First-principles data

SevenNet-l3i5 (machine-learned potential) run on Cd2SSe3Sn2 (R3m) finished: E_f = -0.4 eV/atom
hybrid DFT (HSE06) run on tetragonal P2Zn, +4.5% [001]/[100] shear strain finished: computed lowest direct bandgap = 2.320 eV [measured: unstrained P2Zn (P43212): smallest direct gap 2.46 eV (at an unstated temperature)]
DFT (r2SCAN) run on γ-CMo, -1% equibiaxial strain in (0001) finished: length of lattice vector a = 2.882 Å, c = 2.829 Å, density ρ = 8.810 g/cc, ⟨d_NN⟩ = 2.184 Å, distance from carbon to the closest atom in its first coordination shell = 2.184 Å, distance from C to its farthest first-shell neighbor = 2.184 Å [measured: unstrained CMo (WC type, P-6m2): density 8.774 g/cm³ (298 K, theoretical, from lattice constants); unstrained CMo (γ, P-6m2): a = 2.898, c = 2.809 Å (x-ray diffraction)]
DFT (PBEsol) run on CdLaYAl intermetallic (F-43m) (remark: without LO-TO splitting) finished: highest Γ-point phonon frequency = 201 cm-1